[DFT (r2SCAN)] Ti19GeS36 (P-3m1): ρ = 3.19 g/cm3, energy relative to the most stable decomposition products = 8 meV per atom, crystal binding energy relative to isolated atoms = 5.05 eV atom⁻¹, density of states at the Fermi level = 0.45 per eV per atom
[DFT (r2SCAN)] Ga₂RhNiLa (P4/nmm, no. 129): modulus of rigidity = 40 GPa, Young's modulus of elasticity = 108 GPa
[r²SCAN+rVV10] Ag₃LuSb₂S₆ (101̄1) surface (R3, no. 146) (remark: perhaps lowered by a distortion): E_surf = 0.44 J/m2
[DFT (r2SCAN)] Al₁₈AsN₁₇ (Fmm2, no. 42), neutral nitrogen monovacancy (VN): total magnetic moment change ΔM upon vacancy formation = 1 Bohr magnetons
[DFT (r2SCAN)] Al₄Ca₇Ge₆ (Cmmm, no. 65): incompressibility = 53 GPa
[DFT (r2SCAN)] IrBaGe₃ (Cmcm, no. 63): ΔE_f = -0.57 eV atom⁻¹
[DFT (r2SCAN)] Pb₁₂Au₇Ba₂ (P3̄, no. 147): incompressibility = 52 GPa
[DFT (r2SCAN)] Zn₂Y₉La₂SrS₁₀ (P4/nmm, no. 129): modulus of rigidity = 48 GPa, Young's modulus of elasticity = 121 GPa
[hybrid DFT (HSE06)] InZn₃LiS₅ (C2, no. 5): calculated lowest direct bandgap = 2.88 eV, calculated E_gap with SO coupling = 2.87 eV
[DFT (r2SCAN)] ZnMg₂S₃ (1 0 0) surface (Cmc2₁, no. 36): E_surf = 0.56 J/m2
[DFT (r2SCAN)] MoMn₄N₅ (R3m, no. 160): ρ = 6.75 g/cm3, energy relative to the most stable decomposition products = 10 meV per atom, crystal binding energy relative to isolated atoms = 4.85 eV atom⁻¹, density of states at the Fermi level = 0.24 per eV per atom
[DFT (r2SCAN)] Ga₄Rh₃Mn (I4/mmm, no. 139): incompressibility = 168 GPa
[DFT (r2SCAN)] PtLi (0001) surface (P6̄m2, no. 187): E_surf = 1.24 J/m2
[r²SCAN+rVV10] In₈SbP₇ (F4̄3m, no. 216): modulus of rigidity = 32 GPa, Young's modulus of elasticity = 82 GPa
[DFT (r2SCAN)] Ti₃SiB₄ (P6̄m2, no. 187), element: Si: surface energy for the energetically favored orientation and termination = 2.65 J/m2, work function ϕ of the energetically favoured termination of the easiest-to-form crystal face = 5.06 eV, exposed Si fraction on the most stable surface (top view) = 91 %
[r²SCAN+rVV10] Ba₂PCl (R3̄m, no. 166): modulus of rigidity = 18 GPa, Young's modulus of elasticity = 46 GPa
[DFT (r2SCAN)] Mo₈Si₁₅S (P4mm, no. 99), dilute S impurity: enthalpy of solution of the dopant = 1.16 eV, E_sol(dopant) at the solubility limit = 2.47 eV, volume change per dopant atom = 0.9 Å³
[the study of adsorption in HSE06 (starting from r²SCAN's structures)] AuMo₂N (0001) surface (R3̄m, no. 166): ΔE_H* (HSE06) = 0.33 eV
[hybrid DFT (HSE06)] Al₂SrTe₄ (I422, no. 97): calculated lowest direct bandgap = 2.32 eV, calculated E_gap with SO coupling = 1.93 eV
[DFT (r2SCAN)] Ni₅Fe₄ (C2/m, no. 12): ΔE_f = -0.06 eV atom⁻¹
[r²SCANh] SnTe (tin monotelluride) (I4/m, no. 87): calculated electronic band gap = 1.11 eV; vs lab value: SnTe (Fm-3m): band gap 0.2 eV
[DFT (r2SCAN)] ecandrewsite (zinc metatitanate): ρ = 5.20 g/cm3, energy relative to the most stable decomposition products = 9 meV per atom, crystal binding energy relative to isolated atoms = 5.59 eV atom⁻¹; vs lab value: density 5.16 g/cm³
[DFT (r2SCAN)] Sr₃CaO₈ (1 1 4) surface (I4/mcm, no. 140): E_surf = 0.79 J/m2
[r²SCAN+rVV10] CdPbBr₄ (P2/c, no. 13): calculated electronic band gap = 3.41 eV